6H-perovskite Ba3DyRu2O9: calculated and measured properties

Volume. Calculations give 14.59 Å³/atom with DFT-r2SCAN. Experiment gives 14.48 Å³/atom (diffraction).